## RbCaBiCl6 (P-31c, trigonal)
HSE06 hybrid DFT results
calculated direct gap Eg^dir: 5.33 eV
calculated fundamental gap including spin–orbit effects: 4.00 eV
calculated minimum vertical band gap in the presence of SOC: 4.00 eV

## K2AgBaBr5 (Cmc21, orthorhombic)
r2SCAN+rVV10 results
enthalpy of formation: -1.8 eV atom⁻¹

## Cr(SeO3)F (P-1, triclinic)
r2SCAN+U results
average spin moment per Cr atom including induced moments: 3 Bohr magnetons

## cryolite-type Na3ScCl6
r2SCAN meta-GGA results
stiffness matrix element C11: 36.9 GPa
stiffness matrix element C12: 18.9 GPa
stiffness matrix element C13: 13.3 GPa
stiffness matrix element C22: 51.5 GPa
stiffness matrix element C23: 15.0 GPa
stiffness matrix element C33: 42.4 GPa

## Cu2V6O15 (P-1, triclinic)
r2SCAN+U results
stiffness matrix element C24: 22.7 GPa
stiffness matrix element C25: -0.6 GPa
stiffness matrix element C26: -2.1 GPa
stiffness matrix element C34: 16.8 GPa
stiffness matrix element C35: 4.5 GPa
stiffness matrix element C36: -5.4 GPa

## SrMnPtO6 (P312, trigonal)
r2SCAN meta-GGA results
effective mass of electrons: 2.90 m₀

## KCu4Se3 (P4/mmm, tetragonal)
r2SCAN meta-GGA results
remark: metallic, and in good metals electrons carry most of the heat
κe (Wiedemann–Franz, 300 K): 9.0 W/m-K
bulk/shear modulus ratio: 2.80
longitudinal acoustic velocity: 3.45 km s⁻¹
transverse speed of sound: 1.70 km s⁻¹
average elastic wave velocity vm: 1.90 km s⁻¹
θD: 211 K
minimum lattice thermal conductivity κ_min: 0.53 W/m-K
measured: mean speed of sound 1.755 km/s (polycrystal, ultrasonic measurement)

## BaNiSc2S4 (Cmcm, orthorhombic)
HSE06 hybrid DFT results
calculated Eg: 0.7 eV

## Li5SbS3I2 (Pnnm, orthorhombic)
r2SCAN shifted to the HSE06 gap results
long-wavelength index of refraction: 2.07
high-frequency dielectric constant ε∞: 4.27
index of refraction n for 589 nm light: 2.15
long-wavelength birefringence: 0.074
optical birefringence at 589 nm: 0.089
Abbe value: 17

## C4H9CdCl3N2O (P21/c, monoclinic)
r2SCAN+rVV10 results
average volume per atom: 12 Å3/atom
measured: volume 12.58 Å³/atom (293 K, diffraction)

## Ag5Au2Al (Pbam, orthorhombic)
r2SCAN meta-GGA results
worst-axis ρ0λ: 14.0 ×10⁻¹⁶ Ω m²

## RbKCoBr4 (P21/m, monoclinic)
r2SCAN+U+rVV10 results
per-atom electron population of the occupied Br(4p) states: 5.7
centroid of the occupied Br 4p PDOS (E_VBM = 0): -1.30 eV

## Mn2NiZn (P4mm, tetragonal)
r2SCAN meta-GGA results
enthalpy of formation: -0.2 eV atom⁻¹

## CsRb2PbBr5 (Immm, orthorhombic)
r2SCAN+rVV10 results
calculated Eg: 3.0 eV

## Rb2Li2TiSe4 (P42/mcm)
HSE06 hybrid DFT results
calculated direct gap Eg^dir: 2.73 eV
calculated fundamental gap including spin–orbit effects: 2.69 eV

## NaLi2VS4 (I-42m, tetragonal)
r2SCAN meta-GGA results
energy separation between the two highest valence bands: 0.20 eV